Calculated properties

According to EAM (force field), gamma′-TiCo3 (remark: without LO-TO splitting) has a highest Γ-point phonon frequency of 328 1/cm.

According to DFT-HSE06, Al2B3N4As (Imm2, No. 44) has a calculated electronic band gap of 1.33 eV.

According to OFR2, Ag4InBi3Sb4 (Pm, No. 6) (remark: doubtful: it relaxed to a cell whose proportions differ from the given one's by over 8%) has a volume per atom of 25.2 Å³ per atom.

At the DFT-PBEsol level, ZnCdSSe (Pmc2_1, No. 26) shows a max. Γ phonon freq. (computed cell) of 308.9 1/cm.

According to DFT-r2SCAN, Ag3AuSe2 (R-3c, No. 167) (fixed Na3AuSe2 cell) has a mean nearest-neighbour distance of 2.539 Å and a mean Ag-site bond distance (CN = 6) of 2.965 Å.

According to DFT-r2SCAN, Ti2NbRhAl4 (Pmmm, No. 47) has a formation energy of -0.57 eV per atom.

At the PET-MAD-S 1.6 (machine-learned potential) level, In2GaPAs2 (I-4m2) shows a formation energy of -0.39 eV per atom.

At the PBEsol+DMFT level, CsTiO6Cl (P312, No. 149) (biaxially strained by +1.2% in the (0001) plane) shows a largest screened d-shell local moment in the paramagnetic phase of 0.000 Bohr magnetons and a maximum equal-time d-shell moment of 1.151 Bohr magnetons.

According to HSE12s, iron monoboride (Cmcm, No. 63) has a near-Fermi-level density of states (DOS, window half-width ≈ 0.2 eV) of 0.166 states/eV per atom, a spin polarisation in the vicinity of the Fermi level of -25.13 % and a largest single-site spin moment (m_max) of 3.310 Bohr magnetons. In experiments on FeB (Pnma), the ordered moment is 1.1 μB (for Fe, 4 K, magnetisation).

At the DFT-r2SCAN level, SrGeP (P4/nmm) shows a formation energy of -0.77 eV per atom.

According to vdW-DF2, ZrIr2Zn (P4/mmm, No. 123) has a calculated electronic band gap of 0.00 eV.

According to DFT-HSE06, CsScS2 (P63/mmc) (-1.5% uniaxial strain along [1-100]) has a calculated direct band gap of 3.508 eV, a strain energy of 1.421 meV per atom and a stress along the uniaxial loading direction (positive for tension) of -1.178 GPa.

According to DFT-r2SCAN, Y2O2Te (I4/mmm) has a calculated electronic band gap of 1.43 eV.

According to DFT-HSE06, GdGa3O6 (R3, No. 146) has a calculated electronic band gap of 4.54 eV.

At the DFT-PBEsol level, Cu7Ga (Fm-3m, No. 225) shows an electrical resistivity at 300 K of 3.6 μΩ·cm.

At the PBE0+SOC level, RbIn4I5 (I4/m, No. 87) shows an elastic stiffness c33 of 30.99 GPa, an elastic stiffness c44 of 2.30 GPa and a Poisson's ratio (Hill) of 0.324.

According to DFT (LDA), L12 NiPt3 has a volume per atom of 13.8 Å³ per atom.

According to RPA@r²SCAN, LiSiNO (R3m) has a formation energy of -1.93 eV per atom.

According to DFT-r2SCAN, MgTiN2 (I41/amd) (remark: doubtful) has a lowest q = 0 optical phonon frequency ν_opt (minus sign if imaginary) of -160.1 1/cm.

At the DFT-PBEsol level, Li2CdSiSe4 (I-42m, No. 121) shows an elastic stiffness c13 of 28.88 GPa, an elastic stiffness c33 of 44.23 GPa, an elastic stiffness c44 of 15.27 GPa, a Poisson's ratio (Hill) of 0.330, an isotropic aggregate V_P of 3.714 km s⁻¹ and a speed of sound (shear waves, polycrystal) of 1.872 km s⁻¹.

According to DFT-PBEsol, GeHfO3 (P2_1/m, No. 11) (remark: doubtful) has an electron band mass of 0.84 m_0.

At the HSE12 level, HfNbSn2S4Se4 (P-1, No. 2) shows a calculated electronic band gap of 0.00 eV.

At the DFT-PBEsol level, ordered Mg0.25Zn0.75Te (P-43m, No. 215) (biaxially strained by -1.5% in the (110) plane) shows a static k value of 10.5.

According to DFT-HSE06, IrPS (P2_13, No. 198) (uniaxially strained by +2.4% along [001]) has a lowest q = 0 optical phonon frequency ν_opt (minus sign if imaginary) of 139.5 1/cm.